{"compound": "La2ScInO6", "space_group": "#14", "system": "at a pressure of 6 GPa", "method": "GW (G0W0@r2SCAN)", "theoretical smallest direct gap [eV]": 6.028}
{"compound": "Cr3GaC2", "space_group": "P63/mmc", "system": "+0.5% uniaxial strain along [11-20]", "method": "PBEsol", "lattice constant c [Å]": 16.96, "density [g/cm³]": 6.873, "mean distance to the nearest neighbour [Å]": 2.058, "shortest distance from C to its first shell of neighbours [Å]": 1.915, "longest distance from C to its first shell of neighbours [Å]": 2.044, "mean transverse strain [%]": -0.131}
{"compound": "Al6NP4As", "space_group": "#156", "system": "at a pressure of 8 GPa", "method": "rSCAN", "theoretical smallest direct gap [eV]": 0.711}
{"compound": "BaPd2S4", "space_group": "#11", "system": "-0.8% (001) biaxial strain", "method": "r2SCAN", "remark": "doubtful", "hole mass (harmonic mean over directions) [m_e]": 1.610}
{"compound": "CoMoSe4", "space_group": "#13", "method": "HSE06", "energy of formation [eV per atom]": -0.26}
{"compound": "C6H4F8N2O6", "space_group": "#2", "method": "r2SCAN+rVV10", "volume [Å³ per atom]": 10.1, "experiment": "volume 11.69 Å³/atom (293 K, diffraction)"}
{"compound": "FeZnPb2O6", "space_group": "R3", "method": "r2SCAN", "density of states within about 0.2 eV of the Fermi level [states/eV per atom]": 0.181, "spin polarisation near the Fermi level [%]": -82.54, "largest spin moment on one atom [μB]": 3.977}
{"compound": "Ca2PtAu", "space_group": "Amm2", "method": "CHGNet 0.3.0 (machine-learned potential)", "lowest optical phonon at the zone centre (negative if imaginary) [cm⁻¹]": 45.29}